Computed values

CdPbSSe [P3m1]
functional: DFT-PBE
directionally averaged hole effective mass (harmonic mean): 0.703 m₀

NiCaNaF$_6$ [P$\bar{3}$1c]
functional: PBE+U
net spin moment: 0.3 Bohr magnetons per atom

Ge$_3$Ga$_2$Te$_6$ [R3m], (0001) biaxial strain, ε = +1%
functional: rev-vdW-DF2
volume per atom: 28 Å³/atom

SiGe3 [P3m1]
functional: DFT (LDA)
lowest ω$_{opt}$(Γ) (< 0 if imaginary): 57.24 cm^-1

Si$_2$C$_3$ [R3m]
functional: PET-MAD-S 1.6 (machine-learned potential)
volume per atom: 10 Å³/atom

hcp Cd
functional: revTPSS
volume per atom: 21 Å³/atom
expt.: volume = 21.59 Å³/atom (diffraction)

TiSn2S6 [P-3m1], -1.6% biaxial strain in the (0001) plane
functional: vdW-DF
calculated E$_g$: 0.5 eV

MoHfN$_2$ [P$\bar{6}$m2]
functional: DFT-r2SCAN
remark: doubtful: the average over energy may be far from the value at the Fermi level itself, and can even change the other way
D(E) averaged from about 0.2 eV below to about 0.2 eV above E$_F$: 0.592 states/eV per atom

CoPd2NiGe4 [Pm]
functional: r2SCAN+rVV10
remark: doubtful: it includes the strain energy of another functional's geometry
ΔH$_f$: -0.3 eV/atom

ScGe$_2$SbSe$_5$ [P3m1]
functional: PBE0
calculated E$_g$: 1.6 eV

Ag6InSn [P4/mmm], +1% biaxial strain in the (001) plane
functional: PET-OMat-S (machine-learned potential)
elastic strain energy: 0.253 meV/atom
mean in-plane stress σ$_∥$ (positive = tensile): 0.173 GPa

NbZrO$_4$ [P2$_1$/m]
functional: rSCAN
remark: doubtful
D(E) averaged from about 0.4 eV below to about 0.4 eV above E$_F$: 0.537 states/eV per atom